## MgRh₂Zn₃Si₂ (space group P3m1), neutral Si monovacancy (VSi) (site 1 of 2), 32-atom simulation cell, with respect to the elemental phases
TM results
remark: doubtful: it includes the strain energy of another functional's geometry
ΔE_f: 2.55 eV

## Mg₄La₂PtCu (space group Amm2)
PBEsol results
ΔH_f: -0.42 eV/atom

## ScFeIn5 (space group Pmmm)
PBEsol+DMFT results
largest paramagnetic-state d-shell local moment at long times: 1.273 μ_B
largest equal-time local magnetic moment of any d shell: 2.068 μ_B

## Hg₃Te₂Cl₂ (space group I2₁3)
DD-RSH-CAM results
computed largest E_g near the Fermi energy: 3.397 eV
computed ε(lowest unoccupied) − ε(highest occupied): 3.397 eV
experiment: band gap = 2.63 eV (295 K, absorption edge)

## AgAlTe₂ (silver aluminum ditelluride) (space group I4̄2d), Sn on the Ag site (SnAg), 1 of 8 replaced
TM results
remark: doubtful: it includes the strain energy of another functional's geometry
energy of substitution: 1.92 eV

## Pd2AsTe (space group P21/c), (010) surface, 16.1 Å film
PET-MAD-S 1.6 (machine-learned potential) results
specific surface energy: 0.60 J/m2

## Co₂Ni₃ (space group I4/mmm)
PBEsol results
K_0: 236 GPa

## monoclinic zirconium(IV) oxide, Bi on the Zr site (BiZr), 1 of 16 replaced
r2SCAN results
lattice parameter along the a axis: 5.174 angstrom
length of lattice vector b: 5.245 angstrom
c lattice constant: 5.354 angstrom
mean distance between the dopant and its 7 nearest neighbours: 2.268 angstrom
volume change per atom: 1.262 %

## RbGdTe4 (space group P4/nbm), (100) surface, 10.1 Å film
PBEsol results
ionization potential (IP): 4.59 eV

## SnGe3STeSe2 (space group Pm)
PBEsol results
Debye temperature from elastic wave velocities: 254.1 K

## 2H-vanadium(IV) sulfide, atomically thin sheet, thickness 1 layer
rev-vdW-DF2 results
cleavage energy: 0.41 J/m2

## MgZn₃Ga₂P₂N₈ (space group P1)
PBEsol results
ΔH_f: -0.62 eV/atom

## CoNi (space group P6̄m2), Au on the Ni site (AuNi), dopant: Au, 8.33%
optPBE-vdW results
electronic density of states near the Fermi level (within about 0.4 eV): 1.173 states/eV per atom
spin polarization near E_F: -69.65 %
M_tot per cell: 26.97 μ_B
largest local magnetic moment (spin contribution): 1.671 μ_B

## Ag₃In₂GaSe₆ (space group C2), Zn on the In site (ZnIn) (site 1 of 3), 1 of 4 replaced
HSE06 results
remark: doubtful: the k-mesh, or the interpolation on it, may be too coarse
computed largest E_g near the Fermi energy: 1.126 eV

## TaNiAl₂(110) slab (space group P4/mmm), film 6.0 angstroms in thickness
PBEsol results
specific surface energy: 2.15 J/m2

## PdAgSn₂, film, in (112̄0) orientation,, around 10 angstroms thick, outermost tin swapped out for antimony
HSEsol results
vacuum work function: 4.79 eV